Computed values

GGA-PBE run on ordered Ge₀.₅Sn₀.₅O₂ (space group P2₁/c) finished: mean atomic volume = 11 Å^3/atom
r²SCAN run on ordered NaBr₀.₅Cl₀.₅ (space group P4/mmm) (remark: doubtful: the differences between the cells may be largely numerical noise or rounding) finished: mean atomic volume = 24 Å^3/atom
LDA run on CsKAgInCl6 (space group F-43m) finished: mean atomic volume = 26 Å^3/atom
SevenNet-0 (machine-learned potential) run on Si₂CGe (space group P3m1) (remark: doubtful: it relaxed to a cell whose proportions differ from the given one's by over 8%) finished: mean atomic volume = 15 Å^3/atom
GGA-PBE run on LaY₃Se₄ (space group Pm3̄m) finished: mean atomic volume = 25 Å^3/atom
PBE+D3(BJ) run on CdHg₂Zn₅S₈ (space group Pm) finished: mean atomic volume = 21 Å^3/atom
non-SCC DFTB (tight binding) run on silicon(IV) oxide (space group Cc) finished: mean atomic volume = 14 Å^3/atom [measured: volume = 14.74 Å³/atom (diffraction)]
MACE-MPA-0 (machine-learned potential) run on CaTi₂O₅ (space group Pmmn) finished: mean atomic volume = 14 Å^3/atom
GGA-PBEsol run on distrontium nitride (space group R3̄m) finished: mean atomic volume = 29 Å^3/atom
MACE-MPA-0 (machine-learned potential) run on Li₂TaSbO₆ (space group R3̄) finished: mean atomic volume = 11 Å^3/atom
GGA-PBEsol run on orthorhombic barium difluoride (space group Pnma) finished: mean atomic volume = 17 Å^3/atom [measured: BaF2 (Fm-3m): volume = 19.86 Å³/atom (diffraction)]
GGA-PBEsol run on wurtzite mercury(II) telluride finished: mean atomic volume = 35 Å^3/atom [measured: HgTe (F-43m): volume = 34.01 Å³/atom (diffraction)]
r²SCAN run on La₂Sn (space group P6₃/mmc) finished: mean atomic volume = 32 Å^3/atom
GGA-PBEsol run on SrSnP (space group P4/nmm) finished: mean atomic volume = 28 Å^3/atom
SevenNet-l3i5 (machine-learned potential) run on BaSrZr₂O₆ (space group Cmmm) finished: mean atomic volume = 15 Å^3/atom
r2SCAN+rVV10 run on ordered In₁.₅Al₀.₅O₃ (space group R3) finished: mean atomic volume = 11 Å^3/atom
GGA-PBEsol run on As₂STe₂ (space group Cm) finished: mean atomic volume = 26 Å^3/atom
PW91 run on Hf₂TiZr₃N₄ (space group Cm) finished: mean atomic volume = 14 Å^3/atom
r²SCAN run on Al₃Ga₃As₄Sb₂ (space group Cm) finished: mean atomic volume = 25 Å^3/atom
GGA-PBEsol run on hexagonal close-packed metallic silver finished: mean atomic volume = 17 Å^3/atom [measured: volume = 17.81 Å³/atom (diffraction)]
PBE+D3 run on WZ indium monophosphide finished: mean atomic volume = 26 Å^3/atom [measured: InP (F-43m): volume = 25.41 Å³/atom (diffraction)]
GGA-PBEsol run on Pt3Se4S2 (space group R3) finished: mean atomic volume = 19 Å^3/atom
PET-OMAD-S+D3(BJ) (machine-learned potential) run on trilithium arsenide (space group P6/mmm) finished: mean atomic volume = 20 Å^3/atom [measured: Li3As (P63/mmc): volume = 16.27 Å³/atom (diffraction)]
GGA-PBEsol run on ordered Si₀.₂₅Ge₀.₇₅O₂ (space group C2) finished: mean atomic volume = 15 Å^3/atom